| Compound | Space group | Functional | Enthalpy of formation [eV atom⁻¹] | measured |
|---|---|---|---|---|
| HoTcAl intermetallic | Imma, No. 74 | DFT-r2SCAN | -0.5 | - |
| Ag<sub>3</sub>AsSe<sub>4</sub> | Pmn2<sub>1</sub>, No. 31 | r2SCAN+rVV10 | -0.1 | - |
| barium strontium copper oxide (Ba<sub>7</sub>Sr<sub>8</sub>CuO<sub>16</sub>) | C2/m, No. 12 | r2SCAN0 | -2.7 | - |
| α-lanthanum(III) sulfide | - | r2SCAN+rVV10 | -2.5 | formation enthalpy = -1184 kJ/mol |
| ZrTi3In2N2 | P3m1 | DFT-r2SCAN | -1.2 | - |
| HgMgSeS | R3m, No. 160 | r2SCAN+rVV10 | -0.9 | - |
| Hg24Zn7RhSe32 | I-42m | r2SCAN+rVV10 | -0.3 | - |
| beta-germanium monotelluride | - | r2SCAN+rVV10 | 0.0 | GeTe (R3m): formation enthalpy = -49.5 kJ/mol (powder, 298 K) |
| LaAsO<sub>3</sub> | P2<sub>1</sub>/m, No. 11 | DFT-HSE06 | -2.5 | - |
| Nb<sub>5</sub>W<sub>2</sub> intermetallic | I4/mmm, No. 139 | DFT-r2SCAN | 0.0 | - |
| Ba<sub>2</sub>PO<sub>3</sub>N | Pnma, No. 62 | DFT-r2SCAN | -2.6 | - |
| Zn<sub>2</sub>Cd<sub>2</sub>Te<sub>3</sub>Se | C2, No. 5 | DFT-r2SCAN | -0.6 | - |
| calcium yttrium oxide (CaY<sub>2</sub>O<sub>4</sub>) | Fd-3m, No. 227 | r2SCAN+rVV10 | -3.7 | - |
| calcium aluminum germanide (CaAl<sub>2</sub>Ge<sub>2</sub>) | P-3m1, No. 164 | r2SCANh | -0.5 | - |
| strontium bismuth telluride (SrBi<sub>2</sub>Te<sub>4</sub>) | R-3m, No. 166 | r2SCAN+rVV10 | -0.7 | - |
| zinc nickel iron oxide (Zn<sub>3</sub>Ni<sub>36</sub>FeO<sub>40</sub>) | P-1, No. 2 | DFT-HSE06 | -1.5 | - |